When the Ca-Y-Rh-In compound CaYRh2In4 (Amm2, No. 38) is calculated with DFT-r2SCAN, the volume is 21.9 Å³ per atom. We ran DFT-r2SCAN on the La-Cr-Fe compound LaCrFe11 (Imm2, No. 44) and found that its volume is 13.8 Å³ per atom. As measured, Cs2PbCl6 (Fm-3m) has a volume of 31.57 Å³/atom (diffraction). When Cs2PbCl6 (Fm-3m) is calculated with r2SCAN+rVV10, the volume is 30.9 Å³ per atom. When TlSnF7 (P21/c) is calculated with DFT-r2SCAN, the volume is 14.0 Å³ per atom. We ran DFT-r2SCAN on the W-Ru-Pd compound WRuPd (Cmcm, No. 63) and found that its volume is 14.7 Å³ per atom. We ran r2SCAN+rVV10 on barium platinum phosphide (BaPt2P) (I4_1/amd, No. 141) and found that its volume is 25.8 Å³ per atom. When calcium iron zinc phosphide (CaFeZnP) (P4/nmm, No. 129) is calculated with DFT-r2SCAN, the volume is 18.8 Å³ per atom. We ran DFT-r2SCAN on PaRuAsH (P4/nmm, No. 129) and found that its volume is 14.6 Å³ per atom. When cesium lithium plutonium bromide (Cs2LiPuBr6) (P-3m1, No. 164) is calculated with r2SCAN+rVV10, the volume is 34.4 Å³ per atom. We ran DFT-r2SCAN on Hf3Zr3CrBi2 (P-62m) and found that its volume is 22.4 Å³ per atom. We ran DFT-r2SCAN on Pd8Bi2Se (C2/m) and found that its volume is 17.3 Å³ per atom. In experiments on C20H22O4 (C2), the volume is 9.49 Å³/atom (200 K, diffraction). We ran r2SCAN+rVV10 on C20H22O4 (C2, No. 5) and found that its volume is 8.8 Å³ per atom. When rubidium gadolinium mercury selenide (RbGdHgSe3) (Cmcm, No. 63) is calculated with r2SCAN+rVV10, the volume is 29.6 Å³ per atom. When strontium nickel phosphide (Sr3Ni4P4) (Immm, No. 71) is calculated with DFT-r2SCAN, the volume is 17.5 Å³ per atom. We ran DFT-r2SCAN on CaIrSiN (P4/nmm, No. 129) and found that its volume is 15.9 Å³ per atom. When the Ta-V-Mo compound Ta3VMo4 (P4/mmm, No. 123) is calculated with DFT-r2SCAN, the volume is 16.1 Å³ per atom. We ran DFT-r2SCAN on the Nb-Co-Ru compound NbCoRu (P6_3/mmc, No. 194) and found that its volume is 13.7 Å³ per atom. When TcTeS (F-43m, No. 216) is calculated with DFT-r2SCAN, the volume is 21.7 Å³ per atom. We ran DFT-r2SCAN on Ag3TcI2F6 (P-1) and found that its volume is 19.5 Å³ per atom. When francium plutonium fluoride (Fr2PuF6) (P-3m1, No. 164) is calculated with r2SCAN+U, the volume is 21.9 Å³ per atom. When La6GeP2Se3 (C2/m, No. 12) is calculated with r2SCAN+rVV10, the volume is 28.5 Å³ per atom. We ran DFT-r2SCAN on magnesium platinum phosphide (MgPtP) (Pmc2_1, No. 26) and found that its volume is 17.0 Å³ per atom. When barium gold plutonium telluride (BaAuPuTe3) (Cmcm, No. 63) is calculated with r2SCAN+rVV10, the volume is 32.3 Å³ per atom. We ran r2SCAN+U on ScTaVO6 (P42nm) and found that its volume is 11.1 Å³ per atom.